{"formula": "SiTe", "sg": "Cmc21", "case": "-2% biaxial strain in the (010) plane", "xc": "r²SCAN+D3(BJ)", "atomic volume [A^3/atom]": 28.0}
{"formula": "β-erbium dihydride", "case": "+2% equibiaxial strain in (110)", "xc": "PBEsol", "atomic volume [A^3/atom]": 11.7, "measured": "unstrained ErH2 (Fm-3m): volume = 11.20 Å³/atom (diffraction)"}
{"formula": "monoclinic Sr2BaCaMg2P2As2", "sg": "Cm, no. 8", "xc": "r2SCAN", "atomic volume [A^3/atom]": 28.1}
{"formula": "orthorhombic Sr2CuRuFe2Si4", "sg": "C222, no. 21", "xc": "r2SCAN", "atomic volume [A^3/atom]": 17.6}
{"formula": "WAlO4", "sg": "Cmmm", "xc": "r2SCAN", "atomic volume [A^3/atom]": 9.9, "measured": "WAlO4 (C2/m): volume = 9.78 Å³/atom (diffraction)"}
{"formula": "In2Te5", "sg": "I4/m", "xc": "LDA", "atomic volume [A^3/atom]": 31.7, "measured": "In2Te5 (C2/c): volume = 35.19 Å³/atom (diffraction)"}
{"formula": "PbBrI", "sg": "R-3m", "xc": "rVV10", "atomic volume [A^3/atom]": 39.1}
{"formula": "orthorhombic Nb2CSi", "sg": "Pmn2_1, no. 31", "xc": "PET-OMat-S (machine-learned potential)", "atomic volume [A^3/atom]": 14.3}
{"formula": "L12 Ni3Pd", "xc": "LAK", "atomic volume [A^3/atom]": 12.6}
{"formula": "Ti3In", "sg": "I4/mmm", "xc": "vdW-DF3-opt1", "atomic volume [A^3/atom]": 17.5}
{"formula": "tetragonal BaPtSn3", "sg": "I4mm, no. 107", "xc": "r2SCAN", "atomic volume [A^3/atom]": 27.1}
{"formula": "tetragonal AgHg2AlTe4", "sg": "I-42m, no. 121", "case": "3 GPa", "xc": "PBEsol", "atomic volume [A^3/atom]": 30.3}
{"formula": "tetragonal ScInBiO2", "sg": "I4mm, no. 107", "case": "-1.2% equibiaxial strain in (001)", "xc": "MACE-MPA-0 (machine-learned potential)", "atomic volume [A^3/atom]": 18.4}
{"formula": "cubic Cs3SO4Br", "sg": "P-43m, no. 215", "xc": "MS2", "atomic volume [A^3/atom]": 31.0}
{"formula": "tetragonal Ta3Tl", "sg": "P4/mmm, no. 123", "xc": "HISS", "atomic volume [A^3/atom]": 18.7}
{"formula": "In6WO12", "sg": "R-3", "xc": "PET-OMAD-S+D3(BJ) (machine-learned potential)", "atomic volume [A^3/atom]": 12.2, "measured": "volume = 12.19 Å³/atom (diffraction)"}